First-principles data

crystal	space group	system	method	computed direct gap Eg,dir [eV]	experimental value
SnGeSi2O8	Cmm2	-3% uniaxial strain along [100]	PBE	2.280	-
CuGaSSe	Cc	-	PBE+D3	0.359	CuGaSSe (I-42d): optical gap = 1.92 eV (temperature not clearly stated, probably 77 K, absorption)
zinc-blende AlN	-	-0.8% equibiaxial strain in (110)	PBEsol	3.987	AlN (F-43m): smallest direct gap = 5.93 eV (film, spectroscopic ellipsometry)
LiBiWO6	Imma	in the LiSbWO6 lattice	PBEsol	1.872	-
berndtite (SnS2)	P-3m1	-	WC	1.560	smallest direct gap = 2.88 eV (optical measurement)
LaBiAl2O6	I-42m	pressurized to 1.5 GPa	HSE06+D3(BJ)-ATM	3.923	-
ordered Sc0.75Ga0.25N	Pmmm	-	r2SCAN0	2.584	-
sellaite (MgF2)	-	[100] axis strained uniaxially by -1.5%	HSE06@PBE	9.373	unstrained MgF2 (P42/mnm): band gap = 12.4 eV (reflectance)
ordered In0.5Al0.5P0.5Sb0.5	P3m1	-	r2SCAN	0.463	-
SiO2	C2/c	-0.75% uniaxial strain along [100]	HSE06@PBE	7.654	unstrained SiO2 (P42/mnm): optical gap = 8.75 eV (single crystal, 290 K, optical absorption threshold)
AlB3N3P	Cm	+2% equibiaxial strain in (001)	HSE06@PBE	2.352	-
ScTaO4	P-4m2	-	GW (G0W0@PBE)	4.341	-
PbCaHf2O6	P4/mmm	-	WC	3.386	-
InGaN2	Pmn21	-2% uniaxial strain along [010]	PBE	0.380	In0.5Ga0.5N (alloy, wurtzite, P63mc): band gap = 1.75 eV (film, 295 K, optical absorption)
4H-SiC	-	pressurized to 10 GPa	GW (G0W0@PBEsol)	4.310	SiC (3C, F-43m) at ambient pressure: smallest direct gap = 6.0 eV (298 K)
Ge2SiN4	Cc	-	PBE+D3	2.604	-
wurtzite AlSb	-	-	GW (G0W0@PBEsol)	1.556	AlSb (phase not stated): smallest direct gap = 2.3 eV (0 K, at zone centre)
ScHO2	Cmc2_1	pressurized to 6 GPa	r2SCAN+D3(BJ)	5.016	-
ordered Ga0.6Al0.4P0.8As0.2	R3m	-	r2SCAN+SOC	1.685	-
GeSi2O6	C222	-2.25% (001) biaxial strain, out-of-plane dimension fixed	HSE06	6.742	-
ordered Cd0.25Hg0.25Zn0.5Te	I-4	+2.25% [110] uniaxial strain, lateral dimensions fixed	PBEsol	0.375	-
TlInS2-II	R-3m	+6.75% shear strain between [0001] and [11-20]	PBE	1.108	unstrained TlInS2 (monoclinic layered, C2/c): smallest direct gap = 2.28 eV (300 K, optical measurements)
cubic perovskite CsCdCl3	-	-	GW (G0W0@PBE)	4.066	CsCdCl3 (P63/mmc): optical gap = 4.75 eV (optical absorption)
BeZn3Te4	P3m1	shear strain of +3.6% between the [1-100] and [0001] directions	PBEsol	1.530	-
PbZnSeTe	R3m	in the CdZnSeTe lattice	r2SCAN0	2.472	-
Cd3Zn3S5Te	P3m1	-	r2SCAN	0.678	-
Pb2TiHfO6	Amm2	-	PBE0	4.101	-
InGaAlP3	P3m1	shear strain of +1.2% between the [1-100] and [0001] directions	LDA	1.008	-
ordered InGa0.5Al0.5O3	P-6m2	+0.5% equibiaxial strain in (0001)	LAK	3.039	-
AgY3S3TeSe	P-6	-	rSCAN	1.990	-
K2GeAs2	Ibam	+1% biaxial strain in the (001) plane	HSE06@PBE	1.614	-
LiCuIn2Se4	I-4	-3.6% equibiaxial strain in (001)	PBE	0.326	unstrained LiCuIn2Se4 (alloy, I-42d): band gap = 1.5 eV